DFT results

At the GW (G0W0@r2SCAN) level, a neutral H monovacancy (VH) in CsNa$_{2}$H$_{2}$F in Immm (calculated in a cell of 30 atoms) shows a computed largest E$_{g}$ near the Fermi energy of 2.379 eV and a computed HOMO-LUMO gap of 2.269 eV.

According to PBEsol+U, rhombohedral BiAlO3 in R3c has a computed largest E$_{g}$ near the Fermi energy of 2.804 eV and a computed HOMO-LUMO gap of 2.804 eV.

According to PBEsol, a neutral H monovacancy (VH) (site 1 of 2) in AgH$_{2}$SO$_{5}$ in P$\bar{1}$ (calculated in a cell of 36 atoms) (remark: doubtful: the cells may be in different spin or electronic states, so their differences needn't come from the stated change) has a computed largest E$_{g}$ near the Fermi energy of 3.037 eV.

At the LDA level, substitutional Ga on the Mg site (GaMg) in magnesium carbodiimide in R$\bar{3}$m (25% Ga-doped) shows a computed largest E$_{g}$ near the Fermi energy of 1.253 eV and a computed HOMO-LUMO gap of 0.000 eV.

According to DSH, Tl$_{2}$SeCl$_{2}$Br$_{4}$ in I4/m has a computed largest E$_{g}$ near the Fermi energy of 3.042 eV and a computed HOMO-LUMO gap of 3.042 eV.

According to HSE06, Sb substituting for S (site 1 of 3) in In2S3 in I41/amd (1 in 24) (remark: doubtful: a missing or small moment may come from starting with too little spin, or none) has a computed largest E$_{g}$ near the Fermi energy of 0.452 eV, a computed HOMO-LUMO gap of 0.000 eV, a total spin moment per cell of 0.000 μB and a largest local magnetic moment (spin contribution) of 0.000 μB. Experiment gives undoped In2S3 (beta, tetragonal, I41/amd) a band gap of 2.0 eV (single crystal, optical absorption).

According to HSE06+D3(BJ), a neutral Se vacancy (site 4 of 4) in In5Ga3Se4S4 in P1 (32-atom cell) has a computed largest E$_{g}$ near the Fermi energy of 1.132 eV and a computed HOMO-LUMO gap of 1.132 eV.

At the HSE06+D3(BJ) level, AlAsSe3 in C2/m shows a computed largest E$_{g}$ near the Fermi energy of 1.513 eV and a computed HOMO-LUMO gap of 1.513 eV.

According to HSE06, Cs$_{2}$ZnPo$_{2}$ in C2/c has a computed largest E$_{g}$ near the Fermi energy of 2.044 eV and a computed HOMO-LUMO gap of 2.044 eV.

According to HSE06, substitutional Al on the Pb site (AlPb) in FrPbF$_{3}$ in Pm$\bar{3}$m (on 1 of 7 sublattice sites) has a computed largest E$_{g}$ near the Fermi energy of 4.766 eV and a computed HOMO-LUMO gap of 0.000 eV.

According to HSE06+D3(BJ), a neutral S monovacancy (VS) (site 2 of 2) in Pt$_{5}$S$_{4}$Se$_{6}$ in P$\bar{3}$m1 (calculated in a cell of 45 atoms) has a computed largest E$_{g}$ near the Fermi energy of 0.322 eV and a computed HOMO-LUMO gap of 0.141 eV.

According to GW (G0W0@r2SCAN), Si substituting for P (site 2 of 2) in RbP2H3O6 in P-1 (1 in 4) has a computed largest E$_{g}$ near the Fermi energy of 3.974 eV and a computed HOMO-LUMO gap of 3.498 eV.